Simulation summary

* TiO2 [P6222]: rigid-ion Morse (force field) V/N 19.2 Å³/atom; vs measured: TiO2 (P42/mnm): volume = 10.41 Å³/atom (diffraction)
* β-SiC, -0.5% uniaxial strain along [001]: non-SCC DFTB (tight binding) V/N 10.5 Å³/atom; vs measured: unstrained SiC (F-43m): volume = 10.35 Å³/atom (diffraction)
* MgPbS2 [P4/mmm, No. 123]: revPBE+D3(BJ) V/N 22.1 Å³/atom
* K2PbTiO4 [I-4m2]: PBE V/N 16.0 Å³/atom